Computed values

In the lab, SiO2 (amorphous) shows an electron mass of 0.5 m_e (film, tunnelling effective mass, thermally grown thin oxide, Fowler-Nordheim tunnelling). stishovite (silicon dioxide) (P4_2/mnm) (at 2 GPa) was studied in r2SCAN, where its average electron effective mass equals 0.45 m0.

Within PBE, ZnH2O2 (P-3m1) is found to have an average electron effective mass of 0.35 m0.

Within TASK, otavite (CdCO3) (R-3c) is found to have an average electron effective mass of 0.68 m0.

Within PBE, Cu4I3Cl (P-43m) is found to have an average electron effective mass of 0.17 m0.

In the lab, SrO (Fm-3m) shows an electron mass of 0.77 m_e (polaron, Hall mobility). rock-salt SrO (Fm-3m) was studied in LDA, where its average electron effective mass equals 0.50 m0.

MgSe2Zn (P3m1) was studied in WC, where its average electron effective mass equals 0.13 m0.

zinc-blende aluminium phosphide (F-43m) was studied in revPBE+D3, where its average electron effective mass equals 0.33 m0.

antimony thiophosphate (SbPS4) (I-4) was studied in PBEsol, where its average electron effective mass equals 1.29 m0.

AlB2N2P (I-4m2) was studied in PBE, where its average electron effective mass equals 0.36 m0.

Experimentally, unstrained ZnTe (F-43m) has an electron mass of 0.13 m_e. sphalerite zinc telluride (ε = +3% along [111], all other strain components zero) was studied in vdW-DF-C09, where its average electron effective mass equals 0.07 m0.

sinoite (disilicon dinitride oxide) (at 12 GPa) was studied in r2SCAN, where its average electron effective mass equals 0.45 m0.

Within r2SCAN, T2-MgAl2C2 (P-3m1) (at 8 GPa) is found to have an average electron effective mass of 0.35 m0.

Al2AsGaP2 (P3m1) (biaxial ε_∥ = +3%, (0001) plane) was studied in PBEsol, where its average electron effective mass equals 0.13 m0.

B2AsSb (R3m) (-3% uniaxial strain along [0001]) was studied in PBE+D3, where its average electron effective mass equals 0.32 m0.

Within LDA (VWN), cubic BaF2 (Fm-3m) (at 2.5 GPa) is found to have an average electron effective mass of 0.48 m0.

wurtzite boron nitride was studied in SCAN, where its average electron effective mass equals 0.41 m0.